Computed values

Ag1 Cs2 I6 Pu1 (#12) by HSE06 → theoretical least direct gap 2.65 eV
Gd1 S2 (#14) by HSE06 → theoretical least direct gap 1.89 eV
Li6 O7 Pd2 (#2) by HSE06 → theoretical least direct gap 2.62 eV, theoretical band gap with spin-orbit coupling 2.44 eV
In2(TeO3)3 (Pnma) by HSE06 → theoretical least direct gap 4.36 eV, theoretical band gap with spin-orbit coupling 4.29 eV, theoretical least direct gap with spin-orbit coupling 4.31 eV
Ag8 Ge1 Te6 (#1) by r2SCAN+rVV10 → theoretical least direct gap 0.44 eV, theoretical band gap with spin-orbit coupling 0.37 eV; vs lab value: Ag8 Ge1 Te6 (F-43m): optical gap 0.47 eV (295 K, absorption edge), optical gap 0.43 eV (293 K, absorption edge)
C26H32CaN2O14P2 (#2) by HSE06 → theoretical least direct gap 3.58 eV, theoretical band gap with spin-orbit coupling 3.58 eV
F8 Ti1 Zn2 (#12) by HSE06 → theoretical least direct gap 5.93 eV, theoretical band gap with spin-orbit coupling 5.76 eV
C3H5KN4O3S (#14) by HSE06 → theoretical least direct gap 5.92 eV, theoretical band gap with spin-orbit coupling 5.92 eV
Ge1 Se1 (#87) by HSE06 → theoretical least direct gap 1.51 eV, theoretical band gap with spin-orbit coupling 1.28 eV; vs lab value: Ge1 Se1 (orthorhombic layered, Pnma): smallest direct gap 1.21 eV (300 K, photoreflectance); Ge1 Se1 (orthorhombic, Pnma): band gap 1.16 eV
Br2 Cs4 O1 (#139) by HSE06 → theoretical least direct gap 1.76 eV, theoretical band gap with spin-orbit coupling 1.75 eV
C2H2BNF4 (P21) by HSE06 → theoretical least direct gap 7.97 eV, theoretical band gap with spin-orbit coupling 7.92 eV
Bi1 F6 Hg1 K1 (#163) by HSE06 → theoretical least direct gap 5.05 eV, theoretical band gap with spin-orbit coupling 4.85 eV, theoretical least direct gap with spin-orbit coupling 4.85 eV
Ag1 Ba2 Co3 F12 (#12) by HSE06 → theoretical least direct gap 2.56 eV
Cs2HfW3O12 (C2) by r²SCAN → theoretical least direct gap 3.41 eV, theoretical band gap with spin-orbit coupling 3.34 eV; vs lab value: CsHf0.5W1.5O6 (alloy, Fd-3m): band gap 3.5 eV (diffuse reflectance)
Cl6 Li2 Sc1 Tl1 (#148) by HSE06 → theoretical least direct gap 5.10 eV, theoretical band gap with spin-orbit coupling 4.66 eV, theoretical least direct gap with spin-orbit coupling 4.98 eV
Hg3ZrSe2Cl6 (P-3m1) by HSE06 → theoretical least direct gap 4.07 eV, theoretical band gap with spin-orbit coupling 3.87 eV, theoretical least direct gap with spin-orbit coupling 4.04 eV